Calculated properties

HSE06 hybrid DFT predicts that the Pb(In) defect in Zr5In2Sn (I4/mcm, #140) (site fraction 1/8) has a density of states within about 0.4 eV of the Fermi level of 0.796 states/eV per atom. PBEsol+D3(BJ) gives the As(S) defect in HgCdSTe (R3m, #160) (site fraction 1/7) (remark: doubtful: it includes the strain energy of another functional's geometry) a substitution energy of 1.50 eV. HSE06 hybrid DFT gives Cs3KNa2P3H3 (R3) a volume of 29.3 Å³/atom. N12 gives the CdAlSbS (11-20) surface (R3m, #160) (10.6 Å thick layer) a calculated smallest direct gap of 1.202 eV. r2SCAN0 predicts that the Y(Ru) defect in SrRu2O6 (P-31m, #162) (dopant: Y, 16.7%) has a calculated widest gap near the Fermi level of 1.790 eV, a calculated gap between filled and empty levels of 0.000 eV, a net spin moment of the cell of 1 μB and a largest spin moment on one atom of 2.123 μB. In the lab, undoped SrRu2O6 (P-31m) shows a band gap of 0.4 eV (single crystal, 10 K, Ru L3 RIXS). r2SCAN+rVV10 predicts that the v(Zr)^0 defect in ZrMnPt2 (P4/mmm, #123) (32-atom supercell, elemental reference states) (remark: doubtful: it includes the strain energy of another functional's geometry) has a formation energy of 2.32 eV. r2SCAN meta-GGA predicts that the v(Al)^0 defect (next to 6 Ag and 6 Al) in Ag4Al5 (C2/m, #12) (27-atom host supercell, Ag-rich regime) has a formation energy of 0.44 eV. DD-RSH-CAM predicts that CsRbK2Cl4 (P2/m, #10) has a calculated widest gap near the Fermi level of 8.793 eV and a calculated gap between filled and empty levels of 8.793 eV. r2SCAN+SOC predicts that Hf substituting for Ti in Zr3TiWSi3 (P-6c2) (1 in 4) has a substitution energy of 0.33 eV. r2SCAN meta-GGA predicts that the orthorhombic YNiO3 (100) surface (11.0 Å thick layer) has a work function of 5.66 eV. PET-OMat-S (machine-learned potential) predicts that Ta2Cr3Mn (Cmmm, #65) has a shear modulus (Hill average) of 86.15 GPa, a Young's modulus (Hill average) of 212.2 GPa, a highest zone-centre vibration of the computed cell of 290.3 cm⁻¹, an energy of mixing from Cr5Mn and Ta5Mn in the Cmmm structure of 40.26 meV/atom, a Poisson's ratio (Hill average) of 0.232 and a longitudinal speed of sound in a polycrystal of 4.676 km/s. MS1 gives SnPt2STe4Se (Cm) (remark: doubtful: it includes the strain energy of another functional's geometry) a formation energy of -0.30 eV/atom.